When C8H5ClP4 [P-1] is calculated with rVV10, the atomic volume is 14.0 Å^3/atom.

When C5FeO5 [C2/c] (-1% biaxial strain in the (001) plane) is calculated with HISS, the average electron effective mass is 3.38 m₀.

We ran GW (G₀W₀@r2SCAN) on Ca2SiSe4 [Cmmm] and found that its theoretical energy gap is 1.32 eV.

We ran PBEsol on orthorhombic Ca₂Pt₂Zn [Immm] and found that its compression modulus is 89 GPa.

When monoclinic InGeSb [Cm] is calculated with r²SCAN, the enthalpy of formation is 0.14 eV/atom.

We ran GAM on tetragonal CuCd₂GaTe₄ [I4̄2m] and found that its theoretical energy gap is 0.25 eV.

We ran r²SCAN on rhombohedral CuGeBiSe [R3m] and found that its N(E) within ~0.2 eV of EF is 0.102 states/eV per atom.

We ran PBEsol on hexagonal Co₄NiCu [P6̄] (remark: without LO-TO splitting) and found that its maximum zone-center phonon frequency (no LO-TO splitting) is 304 1/cm.

When TmAgTe2 [R-3m] is calculated with PBEsol, the magnetization M is 0.40 μB per atom.

When hexagonal Mg₃Y₃AuSi₂ [P6̄2m] is calculated with LDA, the N(E) within ~0.2 eV of EF is 0.279 states/eV per atom.

We ran RPA@r2SCAN on tetragonal Tl₂NbO₃F [I4mm] and found that its enthalpy of formation is -2.13 eV/atom.

When orthorhombic K₂MnS₂ [Ibam] is calculated with PBEsol, the atomic volume is 26.2 Å^3/atom. In the lab, it shows a volume of 27.06 Å³/atom (diffraction).

When hexagonal RbY₂TlSe₄ [P6̄m2] (biaxial ε∥ = -1%, (112̄0) plane) is calculated with LAK (remark: doubtful), the average electron effective mass is 0.76 m₀.

When trigonal SrRhO₆Br [P312] is calculated with r²SCAN (remark: doubtful: two programs disagree under PBEsol), the enthalpy of formation is -0.96 eV/atom.

When monoclinic MgCu₂In₂S₅ [Cm] is calculated with r²SCAN, the atomic volume is 21.6 Å^3/atom.

We ran LDA on tetragonal WRu₂Zn [P4/mmm] and found that its atomic volume is 13.6 Å^3/atom.